Computed values

## thenardite (sodium sulfate) (space group Fddd), (010)-oriented surface, 7.3 Å thick film
DFT (LDA) results
electron affinity: 2.18 eV

## rutile hafnium oxide(001) surface (space group P42/mnm), 6.4 Å thick film
DFT (PBE) results
electron affinity: 2.24 eV
experimental value: HfO2 (phase not stated): electron affinity 2.5 eV

## litharge (lead(II) oxide), nanosheet, 2-layer
DFT (LDA) results
electron affinity: 2.75 eV

## In6Se5S (space group Cm), nanosheet, 1L
LAK results
remark: doubtful
electron affinity: 3.96 eV

## Al2GaP3(100) surface (space group I-4m2), 3.9 Å thick film
HSE06@PBE results
electron affinity: 3.44 eV

## bismuth telluride (Bi2Te3), Si substitutional on Bi (SiBi) in a sheet, dopant: Si, 7.14%
DFT (PBEsol) results
electron affinity: 4.89 eV

## GeSiO4(010) surface (space group Cmmm), 9.2 Å thick film
PBE+D3(BJ) results
electron affinity: 5.43 eV

## 2H-PbI2 (space group P-3m1), sheet, 1 layer
r2SCAN+D3(BJ) results
electron affinity: 3.68 eV

## beta-GaS (space group P63/mmc), sheet, 4 layers
DFT (LDA) results
electron affinity: 4.01 eV

## LaB5C(110) surface (space group P4mm), 5.9 Å thick film
r2SCAN+SOC results
electron affinity: 4.40 eV

## SnPb2Se2Te(010) surface (space group Imm2), 12.4 Å thick film
HSE06@PBE results
electron affinity: 3.42 eV

## Ge2AsP (space group Cm), sheet, 2 layers
DFT (LDA) results
remark: doubtful
electron affinity: 4.21 eV

## Sr2Li2CTe(100) surface (space group Pmn21), 4.1 Å thick film
DFT (LDA) results
electron affinity: 2.39 eV

## AgLiCl2(110) surface (space group P4/mmm), 13.3 Å thick film
MS2 results
electron affinity: 3.26 eV

## wurtzite indium antimonide(11-20) surface (space group P63mc), 6.8 Å thick film
DFT (PBE) results
electron affinity: 4.18 eV
experimental value: InSb (F-43m): electron affinity 4.59 eV

## 2H-WSSe (space group P63mc), nanosheet, 1L
DFT (PBE) results
remark: doubtful
electron affinity: 3.79 eV